{"formula": "Ca2C3", "sg": "Fdd2", "xc": "DFT-r2SCAN", "remark": "elastically unstable", "elastic tensor component C44 [GPa]": -18.6, "elastic tensor component C55 [GPa]": -14.0, "elastic tensor component C66 [GPa]": 21.7}
{"formula": "rossite CaV2O6·4H2O", "xc": "DFT-r2SCAN", "distance between the nearest oxygen and hydrogen atoms [Å]": 0.96, "distance between the nearest vanadium and oxygen atoms [Å]": 1.63, "distance between the nearest calcium and oxygen atoms [Å]": 2.39}
{"formula": "CuZrTiO5", "sg": "P212121", "xc": "DFT-HSE06", "computed band gap [eV]": 3.8}
{"formula": "CsF6FeSr", "sg": "Imma", "xc": "r²SCAN+U", "distance between the nearest iron and fluorine atoms [Å]": 1.92, "distance between the nearest strontium and fluorine atoms [Å]": 2.35, "distance between the nearest cesium and fluorine atoms [Å]": 2.97}
{"formula": "Ni12Pt2Si7", "sg": "P-6", "xc": "DFT-r2SCAN", "intensity reflection coefficient at 450 nm [%]": 48, "intensity reflection coefficient at 550 nm [%]": 52, "intensity reflection coefficient at 633 nm [%]": 53, "intensity reflection coefficient at 650 nm [%]": 53}
{"formula": "B2Co2Nd", "sg": "I4/mmm", "xc": "DFT-r2SCAN", "cell volume per atom [Å3/atom]": 13, "measured": "B2Co2Nd (P-1): volume 12.69 Å³/atom (300 K, diffraction)"}
{"formula": "F3InSn", "sg": "P21/m", "xc": "r²SCAN+SOC", "valence-band spin splitting [meV]": 0.00, "spin-splitting coefficient αVB [eV Å]": 0.00, "spin splitting ΔCB [meV]": 0.00, "conduction-band spin-splitting coefficient α [eV Å]": 0.00}
{"formula": "Au3Pd3Pt2", "sg": "Immm", "xc": "DFT-r2SCAN", "average imaginary part of the interband relative permittivity (800–2500 nm)": 44}
{"formula": "C16H13ClO2S", "sg": "P-1", "xc": "r²SCAN+rVV10", "unsigned quadrupole coupling constant (QCC) of Cl [MHz]": 68.6, "highest Cl NQR frequency [MHz]": 34.3}
{"formula": "KCaNpCl6", "sg": "P-31c", "xc": "r²SCAN+U", "on-site magnetic moment m_Np [μ_B]": 3.70}
{"formula": "Fe2GaInIr2Ti2", "sg": "P-4m2", "xc": "DFT-r2SCAN", "magnetization M [μB/atom]": 0.0}
{"formula": "V5Mo2Al2", "sg": "P-1", "xc": "DFT-r2SCAN", "3d-projected electron count per V site in the occupied bands": 3.9, "occupied V 3d band center relative to the Fermi level [eV]": -1.47, "4d-projected electron count per Mo site in the occupied bands": 5.4, "occupied Mo 4d band center relative to the Fermi level [eV]": -2.41, "3p-projected electron count per Al site in the occupied bands": 2.5, "occupied Al 3p band center relative to the Fermi level [eV]": -3.38}
{"formula": "BaGa2Ir2", "sg": "Fddd", "xc": "DFT-r2SCAN", "cell volume per atom [Å3/atom]": 22}
{"formula": "CeIr2Sn2", "sg": "P4/nmm", "xc": "DFT-r2SCAN", "shear modulus [GPa]": 35.7, "E-modulus [GPa]": 98.5, "Poisson's ratio": 0.38, "theoretical density [g/cm³]": 11.7, "B [GPa]": 134, "elastic anisotropy index Aᵁ": 0.17}
{"formula": "Co6NiPd", "sg": "C2/m", "xc": "DFT-r2SCAN", "plasma frequency [eV]": 6.31, "rms band velocity at the Fermi level [×10⁵ m/s]": 5.38, "bulk resistivity × electron mean free path [×10⁻¹⁶ Ω m²]": 8.56, "ħω_p,min [eV]": 6.10, "maximum plasma energy ħω_p [eV]": 6.43, "ρ × λ (best axis) [×10⁻¹⁶ Ω m²]": 8.01}
{"formula": "Ba3TiNb4O15", "sg": "P4bm", "xc": "r²SCAN shifted to the HSE06 gap", "ordinary refractive index at 589 nm": 2.26, "real part of the refractive index for E ∥ c at 589 nm": 2.24, "measured": "refractive index 2.314 (at 643.8 nm, in the basal plane, 298 K), refractive index 2.276 (at 643.8 nm, along c, 298 K)"}
{"formula": "AgAuZn5", "sg": "P4/mmm", "xc": "DFT-r2SCAN", "plasma frequency [eV]": 8.37, "rms band velocity at the Fermi level [×10⁵ m/s]": 12.5, "bulk resistivity × electron mean free path [×10⁻¹⁶ Ω m²]": 9.07, "ħω_p,min [eV]": 8.03, "maximum plasma energy ħω_p [eV]": 8.53, "ρ × λ (best axis) [×10⁻¹⁶ Ω m²]": 8.84}
{"formula": "Ti5VS10", "sg": "P-1", "xc": "DFT-r2SCAN", "magnetization M [μB/atom]": 0.0}
{"formula": "La5Pd2Sn", "sg": "I4/mcm", "xc": "DFT-r2SCAN", "formation energy per atom [eV atom⁻¹]": -0.7}
{"formula": "Zr9Pt11", "sg": "I4/m", "xc": "DFT-r2SCAN", "distance between the nearest zirconium and platinum atoms [Å]": 2.74}
{"formula": "SmH3", "sg": "P-3c1", "xc": "DFT-r2SCAN", "elastic tensor component C11 [GPa]": 181, "elastic tensor component C12 [GPa]": 51.9, "elastic tensor component C13 [GPa]": 17.1, "elastic tensor component C33 [GPa]": 164, "elastic tensor component C44 [GPa]": 34.5, "elastic tensor component C14 [GPa]": -1.2}
{"formula": "Au4Sc3Zn2", "sg": "C2/m", "xc": "DFT-r2SCAN", "intensity reflection coefficient at 450 nm [%]": 47, "intensity reflection coefficient at 550 nm [%]": 51, "intensity reflection coefficient at 633 nm [%]": 52, "intensity reflection coefficient at 650 nm [%]": 53}
{"formula": "As3MnS6Tl", "sg": "P31c", "xc": "DFT-r2SCAN", "hull distance [meV/atom]": 4, "cohesive energy [eV atom⁻¹]": 3.27, "theoretical density [g/cm³]": 4.14, "ΔEf with SOC [eV atom⁻¹]": -0.382}
{"formula": "Pt3AuB", "sg": "R-3m", "xc": "DFT-r2SCAN", "average volume of platinum atoms by Bader partitioning [Å3]": 16.4, "average volume of gold atoms by Bader partitioning [Å3]": 17.8, "average volume of boron atoms by Bader partitioning [Å3]": 5.7}